DFT results

| crystal | symmetry | system | method | volume [Å³/atom] | measured |
|---|---|---|---|---|---|
| WMo3S3Se5 | P3m1 | under biaxial strain of -3.6% in the (0001) plane | PET-OMat-S+D3(BJ) (machine-learned potential) | 18 | - |
| B2 NiGa | Pm-3m | - | r²SCAN | 12 | volume 12.09 Å³/atom (diffraction) |
| ScZnInC2 | P-4m2 | - | RPBE | 16 | - |
| Y2ScAlO6 | P-6m2 | - | PET-OMAD-S (machine-learned potential) | 12 | - |
| Ga2Al3P2As3 | Imm2 | under biaxial strain of -2% in the (100) plane | GFN1-xTB (tight binding) | 22 | - |
| Ba2H3NO6 | P-62m | under biaxial strain of +1.2% in the (0001) plane | WC | 13 | unstrained Ba2H3NO6 (P-62m): volume 13.09 Å³/atom (150 K, diffraction) |
| Fe3BiO8 | R-3m | - | PBE | 13 | - |
| Sc3TiN4 | Pm-3m | - | r²SCAN | 11 | - |